Simulation summary

PET-OMAD-S (machine-learned potential) run on HfWVC3 (P3m1) finished: arithmetic mean of the Voigt and Reuss shear moduli = 177.5 GPa, Hill Young's modulus E_H = 442.1 GPa, elastic constant C11 = 516.0 GPa, elastic constant C12 = 163.4 GPa, elastic constant C13 = 192.1 GPa, elastic constant C33 = 478.3 GPa
PET-OMAD-S (machine-learned potential) run on dolomite CaMgC₂O₆ finished: arithmetic mean of the Voigt and Reuss shear moduli = 44.52 GPa, Hill Young's modulus E_H = 115.2 GPa, elastic constant C11 = 200.9 GPa, elastic constant C12 = 70.51 GPa, elastic constant C13 = 58.01 GPa, elastic constant C33 = 106.8 GPa [experiment: shear modulus 45.72 GPa (trigonal, 298 K, Hill average of single-crystal stiffnesses, ultrasonic pulse), Young's modulus 116.6 GPa (dolomite), C11 205 GPa (ultrasonic), C12 71 GPa (ultrasonic), C13 57.4 GPa (ultrasonic), C33 113 GPa (dolomite, 298 K)]
PET-OMAD-S (machine-learned potential) run on rock-salt BaTe (Fm-3m) finished: arithmetic mean of the Voigt and Reuss shear moduli = 15.68 GPa, Hill Young's modulus E_H = 40.08 GPa, elastic constant C11 = 72.89 GPa, elastic constant C12 = 8.63 GPa, elastic constant C44 = 9.27 GPa, Γ-point frequency of the computational cell's topmost phonon branch = 98.98 cm^-1
DFT (PBEsol) run on zinc(II) selenide, at a pressure of 1 GPa finished: arithmetic mean of the Voigt and Reuss shear moduli = 28.70 GPa, Hill Young's modulus E_H = 75.79 GPa, elastic constant C11 = 93.76 GPa, elastic constant C12 = 58.65 GPa, elastic constant C44 = 39.89 GPa [experiment: ZnSe (F-43m) at ambient pressure: shear modulus 28.9 GPa (polycrystal, ultrasonic pulse-echo overlap), Young's modulus 67 GPa (polycrystal, standard CVD), C12 50.6 GPa (298 K), C44 44.05 GPa (single crystal); ZnSe (zinc blende, F-43m) at ambient pressure: C11 85.9 GPa]
DFT (PBEsol) run on zinc-blende AlP (F-43m) finished: arithmetic mean of the Voigt and Reuss shear moduli = 46.01 GPa, Hill Young's modulus E_H = 117.3 GPa, elastic constant C11 = 128.0 GPa, elastic constant C12 = 66.09 GPa, elastic constant C44 = 60.04 GPa
DFT (PBEsol) run on rock-salt lithium bromide (Fm3̄m) finished: arithmetic mean of the Voigt and Reuss shear moduli = 19.15 GPa, Hill Young's modulus E_H = 47.08 GPa, elastic constant C11 = 53.14 GPa, elastic constant C12 = 16.94 GPa, elastic constant C44 = 19.88 GPa [experiment: shear modulus 15.02 GPa (NaCl structure, polycrystal, 298 K, Voigt-Reuss-Hill average of single-crystal constants, from single-crystal elastic constants), Young's modulus 37.67 GPa (NaCl structure, polycrystal, 298 K, Voigt-Reuss-Hill average of single-crystal constants, from single-crystal elastic constants), C11 39.4 GPa (single crystal, 298 K), C12 18.7 GPa (300 K), C44 19.3 GPa (rocksalt)]
DFT (PBEsol) run on antifluorite potassium telluride finished: arithmetic mean of the Voigt and Reuss shear moduli = 7.01 GPa, Hill Young's modulus E_H = 18.07 GPa, elastic constant C11 = 24.13 GPa, elastic constant C12 = 9.42 GPa, elastic constant C44 = 6.78 GPa
PET-OMAD-S (machine-learned potential) run on ordered RbBr₀.₇₅Cl₀.₂₅ (Pm3̄m) finished: arithmetic mean of the Voigt and Reuss shear moduli = 7.36 GPa, Hill Young's modulus E_H = 18.93 GPa, Γ-point frequency of the computational cell's topmost phonon branch = 94.12 cm^-1, enthalpy of mixing ΔH_mix from the Fm3̄m end members RbCl and RbBr = 5.593 meV per atom, Poisson's ratio (Voigt–Reuss–Hill average) = 0.285, longitudinal sound velocity v_l (polycrystalline) = 2.730 km/s
DFT (PBEsol) run on ordered HgTe₀.₇₅S₀.₂₅ (P4̄3m) finished: arithmetic mean of the Voigt and Reuss shear moduli = 11.41 GPa, Hill Young's modulus E_H = 31.59 GPa, Γ-point frequency of the computational cell's topmost phonon branch = 217.5 cm^-1, enthalpy of mixing ΔH_mix from the F4̄3m end members HgTe and HgS = 22.43 meV per atom, Poisson's ratio (Voigt–Reuss–Hill average) = 0.384, longitudinal sound velocity v_l (polycrystalline) = 2.775 km/s
r2SCAN meta-GGA run on ScInAlN3 (P3m1) finished: arithmetic mean of the Voigt and Reuss shear moduli = 132.0 GPa, Hill Young's modulus E_H = 329.7 GPa, elastic constant C11 = 419.4 GPa, elastic constant C12 = 139.7 GPa, elastic constant C13 = 97.16 GPa
PET-OMAD-S (machine-learned potential) run on SrCd2P2 (C2/m) finished: arithmetic mean of the Voigt and Reuss shear moduli = 35.33 GPa, Hill Young's modulus E_H = 88.80 GPa, Γ-point frequency of the computational cell's topmost phonon branch = 286.8 cm^-1, Poisson's ratio (Voigt–Reuss–Hill average) = 0.257, longitudinal sound velocity v_l (polycrystalline) = 4.480 km/s, v_t (polycrystal) = 2.563 km/s
PET-OMAD-S (machine-learned potential) run on Sr4Se3S (Pm-3m) finished: arithmetic mean of the Voigt and Reuss shear moduli = 28.58 GPa, Hill Young's modulus E_H = 71.48 GPa, Γ-point frequency of the computational cell's topmost phonon branch = 166.8 cm^-1, enthalpy of mixing ΔH_mix from the Fm3̄m end members SrS and SrSe = 9.388 meV per atom, Poisson's ratio (Voigt–Reuss–Hill average) = 0.251, longitudinal sound velocity v_l (polycrystalline) = 4.398 km/s
PET-OMAD-S (machine-learned potential) run on gamma-TiAl (P4/mmm) finished: arithmetic mean of the Voigt and Reuss shear moduli = 62.61 GPa, Hill Young's modulus E_H = 157.1 GPa, elastic constant C11 = 171.3 GPa, elastic constant C12 = 59.10 GPa, elastic constant C13 = 83.80 GPa, elastic constant C33 = 167.8 GPa [experiment: TiAl (γ, P4/mmm): shear modulus 70.1 GPa, Young's modulus 175 GPa]
DFT (PBEsol) run on CuAu-ordered GaP₀.₅As₀.₅ (P4̄m2), under biaxial strain of +0.75% in the (001) plane finished: arithmetic mean of the Voigt and Reuss shear moduli = 47.45 GPa, Hill Young's modulus E_H = 117.4 GPa, elastic constant C11 = 145.2 GPa, elastic constant C12 = 25.91 GPa, elastic constant C13 = 53.27 GPa
PET-OMAD-S (machine-learned potential) run on metallic lead (Fm3̄m) finished: arithmetic mean of the Voigt and Reuss shear moduli = 8.08 GPa, Hill Young's modulus E_H = 22.67 GPa, elastic constant C11 = 44.46 GPa, elastic constant C12 = 36.15 GPa, elastic constant C44 = 12.58 GPa, Poisson's ratio (Voigt–Reuss–Hill average) = 0.403 [experiment: shear modulus 5.4 GPa (polycrystal, rolled), Young's modulus 16 GPa, C11 48.3 GPa (single crystal, 293 K, flexural and torsional vibration), C12 39 GPa (fcc), C44 14.4 GPa (single crystal, 293 K, adiabatic, vibrating rod resonance), Poisson's ratio 0.43 (approximate)]
PET-OMAD-S (machine-learned potential) run on NiRu2Ga3 (P-3m1) finished: arithmetic mean of the Voigt and Reuss shear moduli = 83.17 GPa, Hill Young's modulus E_H = 218.6 GPa, Γ-point frequency of the computational cell's topmost phonon branch = 252.3 cm^-1, enthalpy of mixing ΔH_mix from the Pm3̄m end members RuGa and NiGa = -52.99 meV per atom, Poisson's ratio (Voigt–Reuss–Hill average) = 0.314, longitudinal sound velocity v_l (polycrystalline) = 5.508 km/s
PET-OMAD-S (machine-learned potential) run on KZnP (P63/mmc) finished: arithmetic mean of the Voigt and Reuss shear moduli = 26.93 GPa, Hill Young's modulus E_H = 65.48 GPa, elastic constant C11 = 119.3 GPa, elastic constant C12 = 33.77 GPa, elastic constant C13 = 11.99 GPa, elastic constant C33 = 42.47 GPa
PET-OMAD-S (machine-learned potential) run on BeAu (Pm3̄m) finished: arithmetic mean of the Voigt and Reuss shear moduli = 47.73 GPa, Hill Young's modulus E_H = 129.7 GPa, elastic constant C11 = 195.0 GPa, elastic constant C12 = 132.6 GPa, elastic constant C44 = 63.49 GPa, Poisson's ratio (Voigt–Reuss–Hill average) = 0.359
PET-OMAD-S (machine-learned potential) run on TiPtSi (F-43m) finished: arithmetic mean of the Voigt and Reuss shear moduli = 68.44 GPa, Hill Young's modulus E_H = 182.1 GPa, elastic constant C11 = 243.3 GPa, elastic constant C12 = 147.4 GPa, elastic constant C44 = 86.89 GPa, Poisson's ratio (Voigt–Reuss–Hill average) = 0.331
DFT (PBEsol) run on AlBAs₂ (P4̄m2), uniaxial [100] strain of +0.5% finished: arithmetic mean of the Voigt and Reuss shear moduli = 61.72 GPa, Hill Young's modulus E_H = 152.1 GPa, strain-induced change in total energy = 0.220 meV per atom, uniaxial stress σ (positive in tension) = 0.811 GPa, Poisson's ratio (Voigt–Reuss–Hill average) = 0.232
PET-OMAD-S (machine-learned potential) run on Mg2Ag2BiSb (P-4m2) finished: arithmetic mean of the Voigt and Reuss shear moduli = 14.62 GPa, Hill Young's modulus E_H = 40.51 GPa, Γ-point frequency of the computational cell's topmost phonon branch = 191.3 cm^-1, enthalpy of mixing ΔH_mix from the F4̄3m end members MgAgSb and MgAgBi = 3.752 meV per atom, Poisson's ratio (Voigt–Reuss–Hill average) = 0.385, longitudinal sound velocity v_l (polycrystalline) = 3.341 km/s
PET-MAD-S 1.6 (machine-learned potential) run on Hf₂VCN₂ (P3m1) finished: arithmetic mean of the Voigt and Reuss shear moduli = 152.3 GPa, Hill Young's modulus E_H = 373.5 GPa, elastic constant C11 = 434.5 GPa, elastic constant C12 = 142.6 GPa, elastic constant C13 = 130.5 GPa, elastic constant C33 = 377.3 GPa
PET-OMAD-S (machine-learned potential) run on ordered Na₀.₂₅Li₀.₇₅I (Pm3̄m) finished: arithmetic mean of the Voigt and Reuss shear moduli = 12.77 GPa, Hill Young's modulus E_H = 31.68 GPa, Γ-point frequency of the computational cell's topmost phonon branch = 180.0 cm^-1, enthalpy of mixing ΔH_mix from the Fm3̄m end members NaI and LiI = 20.64 meV per atom, Poisson's ratio (Voigt–Reuss–Hill average) = 0.240, longitudinal sound velocity v_l (polycrystalline) = 3.005 km/s
DFT (PBEsol) run on h-ScN (P63/mmc) finished: arithmetic mean of the Voigt and Reuss shear moduli = 70.67 GPa, Hill Young's modulus E_H = 186.4 GPa, Γ-point frequency of the computational cell's topmost phonon branch = 624.6 cm^-1, Poisson's ratio (Voigt–Reuss–Hill average) = 0.319
DFT (PBEsol) run on α-MgH2 (P42/mnm), +0.5% uniaxial strain along [110] finished: arithmetic mean of the Voigt and Reuss shear moduli = 32.65 GPa, Hill Young's modulus E_H = 80.70 GPa, strain-induced change in total energy = 0.052 meV per atom, Poisson's ratio (Voigt–Reuss–Hill average) = 0.236, longitudinal sound velocity v_l (polycrystalline) = 8.077 km/s
DFT (PBEsol) run on AlBP2 (P-4m2) finished: arithmetic mean of the Voigt and Reuss shear moduli = 74.55 GPa, Hill Young's modulus E_H = 184.1 GPa, elastic constant C11 = 223.6 GPa, elastic constant C12 = 32.53 GPa, elastic constant C13 = 74.31 GPa
MACE-MPA-0 (machine-learned potential) run on TiAgAl₂ (P4/mmm) finished: arithmetic mean of the Voigt and Reuss shear moduli = 69.94 GPa, Hill Young's modulus E_H = 175.4 GPa, elastic constant C11 = 188.6 GPa, elastic constant C12 = 72.70 GPa, elastic constant C13 = 93.53 GPa, elastic constant C33 = 171.9 GPa
DFT (PBEsol) run on gallium antimonide, at a pressure of 4 GPa finished: arithmetic mean of the Voigt and Reuss shear moduli = 33.17 GPa, Hill Young's modulus E_H = 86.00 GPa, elastic constant C11 = 100.3 GPa, elastic constant C12 = 55.42 GPa, elastic constant C44 = 43.10 GPa [experiment: GaSb (F-43m) at ambient pressure: shear modulus 34.2 GPa (isotropic average of measured elastic constants), Young's modulus 85 GPa (polycrystal, 298 K), C11 88.39 GPa (single crystal, 298 K), C44 43 GPa; GaSb (ZnS type, F-43m) at ambient pressure: C12 40.4 GPa (single crystal, adiabatic)]
PET-OMAD-S (machine-learned potential) run on rhombohedral copper scandium oxide finished: arithmetic mean of the Voigt and Reuss shear moduli = 31.49 GPa, Hill Young's modulus E_H = 88.01 GPa, Γ-point frequency of the computational cell's topmost phonon branch = 687.4 cm^-1, Poisson's ratio (Voigt–Reuss–Hill average) = 0.397, longitudinal sound velocity v_l (polycrystalline) = 6.307 km/s, v_t (polycrystal) = 2.603 km/s
MACE-MPA-0 (machine-learned potential) run on TaNbSi (P3m1) finished: arithmetic mean of the Voigt and Reuss shear moduli = 26.71 GPa, Hill Young's modulus E_H = 75.61 GPa, elastic constant C11 = 170.9 GPa, elastic constant C12 = 110.8 GPa, elastic constant C13 = 156.3 GPa, elastic constant C33 = 259.8 GPa
PET-OMat-S (machine-learned potential) run on LiBePS4 (I-4) finished: arithmetic mean of the Voigt and Reuss shear moduli = 20.66 GPa, Hill Young's modulus E_H = 52.11 GPa, elastic constant C11 = 63.70 GPa, elastic constant C12 = 14.59 GPa, elastic constant C13 = 30.21 GPa, elastic constant C33 = 49.89 GPa
DFT (PBEsol) run on ordered Mg₀.₅Cd₀.₅Se (P3m1) finished: arithmetic mean of the Voigt and Reuss shear moduli = 14.43 GPa, Hill Young's modulus E_H = 39.47 GPa, elastic constant C11 = 70.74 GPa, elastic constant C12 = 42.87 GPa, elastic constant C13 = 36.19 GPa